ordered Na0.5Li0.5InTe (space group P-3m1, trigonal) / PET-OMat-S (machine-learned potential) / single-crystal elastic constant C11 37.08 GPa / single-crystal elastic constant C12 42.31 GPa / single-crystal elastic constant C13 4.59 GPa / single-crystal elastic constant C33 59.81 GPa / single-crystal elastic constant C44 10.94 GPa
ordered LiTa0.5Nb0.5O3 (space group R3, rhombohedral), biaxially strained by +2% in the (0001) plane / GLLB-SC (remark: doubtful) / direction-averaged hole mass mh (harmonic mean) 2.387 m_e
InGa2N3 (space group I-4m2, tetragonal), +2% [001] uniaxial strain / PBEsol / average volume per atom 12.7 Å³/atom
ordered Ta0.5Nb0.5C (space group P-6m2, hexagonal) / r²SCAN / DOS near EF (about ±0.2 eV) 0.408 states/eV per atom / average vF 6.500 10⁵ m/s
sodium oxide (Na2O) (space group Pn-3m, cubic) / PET-OMat-S (machine-learned potential) / average volume per atom 21.5 Å³/atom; vs expt.: Na2O (Fm-3m): volume 14.25 Å³/atom (diffraction)
PdAg3Cu2Sn2 (space group Pm, monoclinic) / PBE / DOS near EF (about ±0.2 eV) 0.307 states/eV per atom
Sr2BiNbO6 (space group P4/mmm, tetragonal), 10 GPa / PBE / ΔV/V -7.112 %
SrEu3O4 (space group Pm-3m) / PBEsol / maximum spin magnetic moment on a single atom 6.734 Bohr magnetons